At the DFT (r2SCAN) level, SrMnIrAs2 (space group F222) shows an electronic DOS in a window of about ±0.4 eV centered on the Fermi energy of 0.460 states/eV per atom and a maximum local spin moment of 3.595 Bohr magnetons.

According to vdW-DF-C09, Lu6TaO12 (space group R-3) has an electronic DOS in a window of about ±0.4 eV centered on the Fermi energy of 0.474 states/eV per atom.

According to DFT (r2SCAN), Pt2VNiGe2 (space group No. 115) (remark: doubtful) has a volume per atom of 14.9 A^3/atom.

According to hybrid DFT (HSE06), Rb2LiAsF6 (space group No. 225) has a theoretical electronic band gap of 5.98 eV.

According to r²SCAN+D3(BJ), RuO4 (space group No. 15) (at 1.5 GPa) has a lattice parameter along the a axis of 8.937 Å, a unit-cell edge length b of 4.197 Å, a cell length c of 8.083 Å, a ρ_calc of 4.048 g cm⁻³, a mean nearest-neighbor separation of 1.687 Å and a shortest bond length from O to its first coordination sphere of 1.687 Å. When RuO4 (monoclinic, C2/c) at ambient pressure is measured, the density is 3.29 g/cm³ (298 K).

According to PET-MAD-S 1.6 (machine-learned potential), WGaCl6 (space group No. 216) (remark: without LO-TO splitting) has a highest Γ-point phonon frequency of 384 cm-1.

According to SevenNet-l3i5 (machine-learned potential), BaAl2B2O7 (space group No. 63) (remark: without LO-TO splitting) has a highest Γ-point phonon frequency of 1370 cm-1.

According to rVV10, Pd2Ge3 (space group No. 194) has an electronic DOS in a window of about ±0.2 eV centered on the Fermi energy of 0.407 states/eV per atom.

According to EAM (force field), α2-Ti3Al (-1% (11-20) biaxial strain) has a volume per atom of 17.0 A^3/atom. In the lab, unstrained Ti3Al (P63/mmc) shows a volume of 16.72 Å³/atom (300 K, diffraction).

At the MS-PBEl level, NbSnPtS6 (space group P3m1) (+1.12% shear strain between [1-100] and [11-20]) shows an electronic DOS in a window of about ±0.2 eV centered on the Fermi energy of 0.255 states/eV per atom.

According to HSE06+D3(BJ), C5H5N3O (space group P-1) (remark: without LO-TO splitting) has a highest Γ-point phonon frequency of 3638 cm-1.

According to N12, Ti2SnN (space group P63/mmc) (+1% biaxial strain in the (0001) plane) has a volume per atom of 14.3 A^3/atom.

According to DFT (PBEsol), YRu4Si6 (space group No. 121) has an electronic DOS in a window of about ±0.4 eV centered on the Fermi energy of 0.363 states/eV per atom.

At the DFT (PBEsol) level, RuGa2 (space group No. 70) (lattice fixed to that of FeGa2) (remark: doubtful: the gap is so narrow that the bands may be inverted) shows a directionally averaged hole effective mass (harmonic mean) of 0.200 mₑ.

According to WC, LaGaO3 (space group Pm-3m) has a theoretical direct gap E_g,dir of 3.537 eV. In the lab, LaGaO3 (Pnma) shows a band gap of 4.4 eV.

According to PET-OMat-S (machine-learned potential), Ba2ZnS3 (space group No. 62) has a volume per atom of 27.5 A^3/atom. Experiment gives it a volume of 26.74 Å³/atom (diffraction).